{"formula": "nickel germanide", "sg": "P2_13", "xc": "MACE-MPA-0 (machine-learned potential)", "volume [Å³/atom]": 13.0, "observed": "NiGe (Pnma): volume = 13.40 Å³/atom (diffraction)"}
{"formula": "TiRuAl2", "sg": "P-6m2", "xc": "DFT (LDA)", "Debye characteristic temperature from elastic data [K]": 525.0}
{"formula": "Cs3TeO4F", "sg": "P-43m", "case": "+1.5% biaxial strain in the (111) plane", "xc": "DFT-PBEsol", "wavenumber of the lowest-lying optical phonon at the Brillouin zone centre (negative if imaginary) [cm⁻¹]": 35.10, "mean high-frequency relative permittivity": 2.606, "n_avg (long-wavelength limit, mean over directions)": 1.614, "birefringence Δn (ne − no)": 0.001}
{"formula": "Na4ZnAs2", "sg": "R-3m", "xc": "PET-OMat-S (machine-learned potential)", "volume [Å³/atom]": 27.4}
{"formula": "MgZnGe2P4", "sg": "I-4", "xc": "optPBE-vdW", "formation energy [eV atom⁻¹]": -0.29}
{"formula": "Ba2SrY", "sg": "Pmmm", "xc": "DFT (LDA)", "formation energy [eV atom⁻¹]": 0.18}
{"formula": "InGeSb", "sg": "R-3m", "xc": "DFT (r2SCAN)", "formation energy [eV atom⁻¹]": 0.00}
{"formula": "NiAs-type TiAs", "sg": "P63/mmc", "xc": "DFT (r2SCAN)", "ρph(300 K) in the ab plane [μΩ-cm]": 48.92, "e-ph resistivity at 300 K (I ∥ c) [μΩ-cm]": 21.17, "λ": 0.337, "electronic mean free path at T = 300 K [nm]": 4.089}
{"formula": "Rb2TeBrCl5", "sg": "Cm", "xc": "hybrid DFT (HSE06)", "computed bandgap energy [eV]": 3.12}
{"formula": "TiTaNbIr", "sg": "F-43m", "case": "-1.5% biaxial strain in the (001) plane", "xc": "hybrid DFT (HSE06)", "volume [Å³/atom]": 15.7}
{"formula": "ScIr2In", "sg": "P4/mmm", "xc": "DFT-PBEsol", "density of states N(E) averaged over approximately EF ± 0.2 eV [states/eV per atom]": 0.191, "mean magnitude of the group velocity on the Fermi surface [10⁵ m/s]": 5.711, "direction-averaged Drude plasma frequency [eV]": 3.351, "ħω_p,ab [eV]": 3.042, "ħω_p,c [eV]": 3.896, "⟨ρλ⟩ (orientational average) [10⁻¹⁶ Ω m²]": 28.02}
{"formula": "AcZn2PAs2N2", "sg": "Fmm2", "xc": "PET-OMat-S (machine-learned potential)", "remark": "doubtful: the cell and its end members may not have kept one structure", "mixing energy relative to AcZn2PN4 and AcZn2PAs4 in the I-42m structure [meV atom⁻¹]": 163.3}
{"formula": "Co2Ni3Cu", "sg": "P4/mmm", "xc": "optB88-vdW", "density of states N(E) averaged over approximately EF ± 0.4 eV [states/eV per atom]": 1.084, "DOS spin polarization near EF [%]": -60.18, "maximum atom-resolved spin moment [Bohr magnetons]": 1.646}
{"formula": "HgZn3S2Se2", "sg": "Pmm2", "xc": "DFT (LDA)", "bulk modulus K [GPa]": 74}
{"formula": "SnHg2Cd2S5", "sg": "Imm2", "xc": "DFT (LDA)", "harmonic average of the effective mass of holes over crystal directions [m_e]": 1.727}
{"formula": "NaCuHgHfSSe3", "sg": "P1", "xc": "SevenNet-0 (machine-learned potential)", "VRH shear modulus G [GPa]": 9.00, "Hill-averaged Young's modulus [GPa]": 24.98, "polycrystalline Poisson's ratio ν (Hill average)": 0.388, "polycrystalline longitudinal sound velocity [km s⁻¹]": 2.973, "isotropic aggregate VS [km s⁻¹]": 1.274, "Debye characteristic temperature from elastic data [K]": 142.0}
{"formula": "InGa2Al2P5", "sg": "Imm2", "xc": "DFT (LDA)", "remark": "doubtful: it includes the strain energy of another functional's geometry", "formation energy [eV atom⁻¹]": -0.45}
{"formula": "Y2PtCu", "sg": "Amm2", "xc": "r2SCAN+SOC", "density of states N(E) averaged over approximately EF ± 0.2 eV [states/eV per atom]": 0.604, "mean magnitude of the group velocity on the Fermi surface [10⁵ m/s]": 4.205}
{"formula": "BeCdSe2", "sg": "Pna21", "xc": "DFT (r2SCAN)", "volume [Å³/atom]": 22.2}
{"formula": "Fe6Ir2RhAu3", "sg": "C2/m", "xc": "DFT-PBEsol", "volume [Å³/atom]": 13.6}
{"formula": "CaZnMo2O8", "sg": "I-4", "xc": "SG4", "average electron effective mass [m_e]": 1.24}
{"formula": "Ti4Ta4CrMo", "sg": "P-1", "xc": "MACE-MPA-0 (machine-learned potential)", "bulk modulus K [GPa]": 155}
{"formula": "YGaAl3N5", "sg": "Imm2", "case": "+1.5% biaxial strain in the (100) plane", "xc": "SevenNet-l3i5 (machine-learned potential)", "elastic strain energy [meV atom⁻¹]": 6.003, "average in-plane stress (tensile positive) [GPa]": 5.190}
{"formula": "3R-YCuO2", "case": "+2% biaxial strain in the (11-20) plane", "xc": "DFT (r2SCAN)", "out-of-plane strain normal to (11-20) [%]": -1.572}